Calculated properties

| compound | symmetry | system | functional | result | measured |
|---|---|---|---|---|---|
| PbSnSSe | R3m | (11-20)-oriented surface, film 8.5 angstroms in thickness | PBE | specific surface energy 0.17 J/m2 | - |
| thorite (ThSiO4) | - | - | r2SCAN+D4 | cell volume per atom 13.4 Å³/atom | volume 13.43 Å³/atom (diffraction) |
| TaTe2 | P63/mmc | 2D sheet, 5-layer stack | rSCAN | work function Φ 5.17 eV | - |
| In2ScAlO6 | P-6m2 | - | r2SCAN | calculated largest gap near EF 2.861 eV; calculated energy gap between occupied and unoccupied states 2.861 eV | - |